| Compound | Space group | System | Theory | Remark | Result | experimental value |
|---|---|---|---|---|---|---|
| CuSn₂O₃ | #59 | - | DFT (LDA) | - | density of states within about 0.4 eV of the Fermi energy 0.335 states/eV per atom | - |
| YGeNO₂ | #24 | with the lattice vectors of YTiNO₂ | DFT-HSE06 | - | average nearest-neighbor distance 2.027 Å; mean distance d_avg of the 6 nearest atoms from the Ge site 1.982 Å | - |
| α-MoB₂ | #191 | - | N12-SX | - | density of states within about 0.2 eV of the Fermi energy 0.395 states/eV per atom; average Fermi velocity 8.075 10⁵ m/s | - |
| MnSi₂ | #225 | - | DFT-PBEsol | without LO-TO splitting | maximum zone-center phonon frequency (no LO-TO splitting) 330 cm⁻¹ | - |
| InNi₂ | #63 | uniaxial [100] strain of -1.5% | r2SCAN-L | - | density of states within about 0.2 eV of the Fermi energy 0.719 states/eV per atom | - |
| BiAgPdBaSb | #28 | - | DFT-r2SCAN | - | density of states within about 0.4 eV of the Fermi energy 0.394 states/eV per atom | - |
| SnCl2F | I4/mmm | - | DFT-r2SCAN | - | conduction-band effective mass 0.30 m0 | - |
| Sr5N2Se2 | C2/m | +1.5% biaxial strain in the (001) plane | DFT-HSE06 | - | calculated bandgap 1.52 eV | - |
| HfTi2Ga4 | Immm | at 16 GPa | DFT (LDA) | - | density of states within about 0.2 eV of the Fermi energy 0.412 states/eV per atom | - |
| 2H beta-GaSe | - | uniaxial [0001] strain of +0.5% | HSE06+D3 | - | length of lattice vector a 3.763 Å; lattice parameter c 16.47 Å; density ρ 4.892 g/cm^3; average nearest-neighbor distance 2.454 Å; minimum first-shell coordination distance d_min of Ga 2.450 Å; longest Ga–neighbour distance in the first coordination sphere 2.459 Å | unstrained GaSe (hexagonal, P63/mmc): density = 5.03 g/cm³; unstrained GaSe (β (GaS type), P63/mmc): a = 3.755 Å (β assignment uncertain) |
| PtO | Fm-3m | - | SCAN | - | density of states within about 0.2 eV of the Fermi energy 0.547 states/eV per atom; average Fermi velocity 8.257 10⁵ m/s | - |
| NiFeTe | #164 | - | PBEsol+DMFT | - | largest long-lived d-shell local moment in the paramagnetic state 2.270 μB; maximum short-time (τ = 0) d-shell moment 2.570 μB | - |
| BeTe | F-43m | +6.75% shear strain between [110] and [001] | DFT-HSE06 | - | calculated minimum direct energy gap 3.647 eV; strain-induced change in total energy 16.98 meV per atom; shear stress 3.607 GPa | unstrained BeTe (F-43m): smallest direct gap = 4.1 eV (298 K) |
| ZnHg₃S₂Se₂ | #35 | uniaxial [100] strain of -3% | mBEEF | - | strain-induced change in total energy 6.369 meV per atom; stress along the uniaxial loading direction (positive for tension) -2.268 GPa | - |
| ZrMoS2Te2 | P-6m2 | - | HSE12 | - | calculated bandgap 0.00 eV | - |
| InAgSe₂ | #166 | - | mBEEF | - | calculated bandgap 0.00 eV | InAgSe2 (phase not stated): band gap = 1.19 eV (direct, bulk) |
| wurtzite MgTe | P63mc | - | r2SCAN+D3(BJ) | - | mean atomic volume 33.1 Å³/atom | volume = 33.00 Å³/atom (diffraction) |
| As4S2TeSeCl4 | Cm | - | rev-vdW-DF2 | doubtful: it relaxed to a cell whose proportions differ from the given one's by over 8% | conduction-band effective mass 0.58 m0 | - |
| HgZnSSe | #10 | - | PET-OMAD-S (machine-learned potential) | - | shear modulus (VRH average) 30.83 GPa; Young's modulus E in the Hill approximation 82.34 GPa; Poisson's ratio (Hill) 0.336; longitudinal wave velocity of the polycrystalline aggregate 3.936 km s⁻¹; polycrystalline shear wave velocity 1.958 km s⁻¹; ΘD (elastic) 243.2 K | - |
| InLuS₃ | #36 | - | PET-OMAD-S+D3(BJ) (machine-learned potential) | - | shear modulus (VRH average) 13.91 GPa; Young's modulus E in the Hill approximation 36.94 GPa; Poisson's ratio (Hill) 0.328 | - |
| ScP | #187 | - | PET-OMAD-S (machine-learned potential) | - | relative energy E_rel vs. the NiAs-type polymorph 201.1 meV per atom | - |
| SnNa₂Te₃ | #36 | with the lattice vectors of Ag₂SnTe₃ | DFT-HSE06 | - | calculated minimum direct energy gap 1.397 eV | - |
| NiCoP | #129 | - | DFT-PBEsol | - | density ρ 7.803 g/cm^3; average nearest-neighbor distance 2.145 Å; length of lattice vector a 3.337 Å; lattice parameter c 5.680 Å; mean distance between the Co site and its first-shell neighbors 2.097 Å | - |
| TiV₄C₅ | #166 | under 3 GPa pressure | DFT-r2SCAN | - | density of states within about 0.2 eV of the Fermi energy 0.393 states/eV per atom | - |